First-principles data

r2SCAN+rVV10 predicts that MgIr2Sn2 (space group #164) (+1.5% equibiaxial strain in (11-20)) has a N(E) within ~0.2 eV of EF of 0.374 states/eV per atom.

r2SCAN gives Ca4Mg2SbAsBi2 (space group Cm) a heat of formation of -1.0 eV per atom.

PBEsol gives Au3Al2 (space group #139) a N(E) within ~0.2 eV of EF of 0.259 states/eV per atom, a Drude ħω_p (rms average over x, y and z) of 6.628 eV, a ħω_p,ab of 7.512 eV, a Drude ħω_p (c-axis component) of 4.349 eV, a (ρλ)_avg over directions of 12.58 10⁻¹⁶ Ω m² and a bulk resistivity × MFP, basal plane of 9.943 10⁻¹⁶ Ω m².

rev-vdW-DF2 predicts that Ba2HfO4 (space group I4/mmm) has a theoretical min. direct gap of 3.585 eV.

OFR2 predicts that MgZr4InC2 (space group P-6m2) has a heat of formation of -0.7 eV per atom.

HSE06 gives Sc2SnGeO7 (space group Cm) a theoretical band-gap energy of 5.4 eV.

r2SCAN+D3(BJ) gives HfSi2S6 (space group P-31m) a cell volume per atom of 20 Å^3/atom.

r2SCAN gives Fe6SbSi (space group #123) (remark: doubtful: it relaxed to a cell whose proportions differ from the given one's by over 8%; without LO-TO splitting) a top zone-centre optical mode of 333 cm-1.

r2SCAN gives Au3GaAlSb5 (space group #160) a theoretical band-gap energy of 0.0 eV.

optB88-vdW predicts that K3NbO4 (space group #139) (remark: without LO-TO splitting) has a top zone-centre optical mode of 737 cm-1.

WC gives GeO2 (germanium oxide) (space group #40) a theoretical band-gap energy of 3.9 eV. In experiments on GeO2 (rutile, P42/mnm), the band gap is 4.68 eV (10 K, optical absorption).

HSE06 predicts that K2LiYI6 (space group #146) has a theoretical min. direct gap of 4.386 eV.